1. tetragonal LaOI (P4/nmm): HSE calculated energy gap 4.7 eV [measured: optical gap = 4.82 eV (powder, diffuse reflectance edge)]
2. trigonal Tl3In2F7 (P312): HSE calculated energy gap 3.1 eV
3. Ca3Rh2O6 (C2/m): HSE calculated energy gap 3.3 eV
4. orthorhombic RbCu3Cl4 (I222): DD-r2SCANH with spin-orbit coupling calculated energy gap 4.8 eV
5. trigonal LaAl3Br12 (P3121): HSE calculated energy gap 4.8 eV
6. trigonal Ca2YS3 (P-3m1): r²SCAN calculated energy gap 0.0 eV
7. monoclinic LiNbMoO6 (P21): r2SCANh calculated energy gap 3.5 eV
8. orthorhombic BaMg2BiSb (Cmcm): HSE calculated energy gap 0.8 eV
9. tetragonal NbReO6 (I4mm): HSE calculated energy gap 1.4 eV
10. monoclinic KNaAs2H4 (C2/c): r2SCAN+rVV10 calculated energy gap 2.5 eV
11. trigonal MgAl2As2S4 (P-3m1): HSE calculated energy gap 2.1 eV
12. orthorhombic Tl2GeI4 (P21212): r²SCAN calculated energy gap 2.4 eV